Calculated properties

Within r2SCAN, a (105)-oriented surface of tetragonal Y$_7$Mg$_2$H$_{10}$ (I4/mmm, no. 139) is found to have an E$_{surf}$ of 1.02 J/m^2.
orthorhombic Ca$_2$Cu$_5$Co$_4$AuGe$_4$O$_{24}$ (P222, no. 16) was studied in HSE06, where its average volume per atom equals 9.3 Å3/atom.
Within r2SCAN, SrSc2S4 (P21/m) is found to have a net spin moment of 0.00 μ_B/atom.
tetragonal HfV$_2$ (I4$_1$/amd, no. 141) was studied in r2SCAN, where its largest atomic magnetic moment equals 1.07 μ_B, its μ_0M_s equals 0.00 T, its absolute DOS spin polarization at E$_F$ equals 0.00 % and its min(E$_{non}$-FM) − E$_{FM}$ equals -21.1 meV per magnetic atom.
Within r2SCAN, cubic NaYIrH$_6$ (F$\bar{4}$3m, no. 216) is found to have a net spin moment of 0.00 μ_B/atom.
monoclinic RbCrV$_2$O$_7$ (P2/c, no. 13) was studied in r²SCAN+U, where its crystallographic density D$_x$ equals 4.23 g/cm3 and its energy relative to the most stable decomposition products equals 4 meV/atom.
Within r²SCAN+rVV10, triclinic Au$_2$HfS$_3$ (P$\bar{1}$, no. 2) is found to have a crystallographic density D$_x$ of 8.27 g/cm3, an energy relative to the most stable decomposition products of 115 meV/atom and a cohesive energy of 4.74 eV per atom.
tetragonal FeAu (P4/mmm, no. 123) was studied in r2SCAN, where its largest atomic magnetic moment equals 3.21 μ_B, its μ_0M_s equals 1.21 T, its absolute DOS spin polarization at E$_F$ equals 51 % and its min(E$_{non}$-FM) − E$_{FM}$ equals 47 meV per magnetic atom. Measurements on FeAu (P4/mmm) find an ordered moment of 2.5 μB (film, for Fe).
triclinic Ni$_2$MoO$_5$ (P$\bar{1}$, no. 2) was studied in r²SCAN+U, where its average volume per atom equals 10.5 Å3/atom.
CaCu4O3 (I4/mmm) was studied in r2SCAN (remark: the magnetic order is undecided), where its largest atomic magnetic moment equals 0.17 μ_B, its μ_0M_s equals 0.00 T, its absolute DOS spin polarization at E$_F$ equals 0.00 % and its min(E$_{non}$-FM) − E$_{FM}$ equals -1 meV per magnetic atom.
Cd2Sc2O5 (Cm) was studied in r2SCAN, where its average volume per atom equals 13.0 Å3/atom.
The (211) surface of SrBr2 (Pbca) was studied in r2SCAN, where its VBM depth below vacuum equals 6.89 eV.